First-principles data

With SevenNet-0 (machine-learned potential), we obtain for FePt₃ (P4/mmm, #123) (ε_[001] = +1.6%, uniaxial) a V/N of 14.7 Å³/atom. When unstrained FePt3 (Pm-3m) is measured, the volume is 14.42 Å³/atom (diffraction).
With DFT-PBE, we obtain for CaZn₃O₄ (Pm, #6) a B0 of 108 GPa.
With DFT-PBE, we obtain for Cu₂ZnO₄ (I4₁/amd, #141) ((110) biaxial strain, ε = -1%) an E_strain of 0.834 meV/atom and an average of the two in-plane principal stresses (tension taken as positive) of -0.709 GPa.
With MACE-MPA-0 (machine-learned potential), we obtain for TiTaCSi (R3m, #160) a Voigt–Reuss–Hill shear modulus of 60.47 GPa, a Young's modulus E in the Hill approximation of 161.7 GPa, an elastic constant C11 of 291.1 GPa, an elastic constant C12 of 137.0 GPa, an elastic constant C13 of 121.0 GPa and an elastic constant C33 of 190.9 GPa.
With DFT-PBE, we obtain for YGaAl2O6 (R32) an electron effective mass of 0.36 m0.
With DFT-PBEsol, we obtain for Sr₃Nb₂ZrO₉ (P3̄m1, #164) a calculated density of 5.675 g/cm³, a mean nearest-neighbour distance of 2.182 Å, a lattice parameter along the a axis of 5.739 Å, a cell parameter along the c axis of 7.014 Å and a mean bond length between the Zr site and its 6 nearest neighbours of 2.071 Å.
With DFT-PBE, we obtain for Ta₂WNbP₄ (P3m1, #156) (remark: doubtful: it includes the strain energy of another functional's geometry) a formation energy of -0.84 eV atom⁻¹.
With MACE-MPA-0 (machine-learned potential), we obtain for In₂AlP₂Sb (Imm2, #44) ((001) biaxial strain, ε = -2%) a V/N of 26.9 Å³/atom.
With DFT (LDA), we obtain for CdIn2Se4 (P-42m) a hole effective mass mh* harmonically averaged over directions of 0.721 m0.
Calculations on CdZn₂S₃ (P3m1, #156) (ε_[11̄00] = -1.2%, uniaxial) with RPBE yield an electron effective mass of 0.17 m0.
Calculations on Ru₃Rh (P6̄m2, #187) (-1.5% equibiaxial strain in (0001), other strain components zero) with DFT-PBE yield a lowest ω_opt(Γ) (< 0 if imaginary) of 126.2 cm-1.
Calculations on Al₄S₃Se₃ (P2/m, #10) with PBE+D3(BJ) yield a V/N of 19.7 Å³/atom.
Calculations on Pb7GeO8 (Cm) with DFT-PBE yield a theoretical band gap Eg of 1.06 eV.
Calculations on In₂AlAs₃ (Pm, #6) (ε_[100] = -1.2%, uniaxial) with MACE-MPA-0 (machine-learned potential) yield an E_strain of 0.799 meV/atom and a tension-positive uniaxial stress of -0.777 GPa.
Calculations on nickel monosilicide (NiSi) (F4̄3m, #216) with DFT (LDA) yield a mean density of states in a window of roughly ±0.2 eV centred on EF of 0.487 states/eV per atom and an average vF of 8.347 10⁵ m/s.
Calculations on Zn₂Al₂O₅ (P6₃/mmc, #194) (-3% equibiaxial strain in (101̄0), other strain components zero) with SevenNet-l3i5 (machine-learned potential) yield an E_strain of 25.27 meV/atom and an average of the two in-plane principal stresses (tension taken as positive) of -13.56 GPa.
Calculations on Ti₂VMn₂Zn₃ (Amm2, #38) ((001) biaxial strain, ε = +3%) with MACE-MPA-0 (machine-learned potential) yield an E_strain of 6.014 meV/atom and an average of the two in-plane principal stresses (tension taken as positive) of 2.315 GPa.
With PBE+D3(BJ), we obtain for BiSbTe3 (R3m) (+2.25% uniaxial strain along [1-100], other dimensions held) an E_strain of 3.641 meV/atom and a tension-positive uniaxial stress of 1.653 GPa.
With r2SCAN+D3(BJ), we obtain for PHF₂ (P2₁2₁2₁, #19) a lattice parameter along the a axis of 4.265 Å, a length of lattice vector b of 6.098 Å, a cell parameter along the c axis of 7.500 Å, a calculated density of 2.383 g/cm³, a mean nearest-neighbour distance of 1.507 Å and a shortest bond length from F to its first coordination sphere of 1.600 Å.
Calculations on antimony tetroxide (SbO₂) (P4₂/mnm, #136) with SevenNet-0 (machine-learned potential) yield a ΔE relative to C2/c of 148.2 meV/atom.
With PET-MAD-S 1.6 (machine-learned potential), we obtain for SrAlS2F (P4/mmm) (remark: without LO-TO splitting) a highest phonon wavenumber at q = 0 (without LO–TO splitting) of 382 cm-1.
With DFT-PBE, we obtain for Ga₃Al₅N₈ (Pm, #6) (remark: doubtful: it includes the strain energy of another functional's geometry) a formation energy of -1.05 eV atom⁻¹.
With MS2, we obtain for BiSbSeTe₂ (R3m, #160) (remark: doubtful: it includes the strain energy of another functional's geometry) a formation energy of -0.22 eV atom⁻¹.
With DFT-PBE, we obtain for CoCu3 (Pmmm) (+3% biaxial strain in the (001) plane) a net magnetic moment μ of 0.38 μB per atom.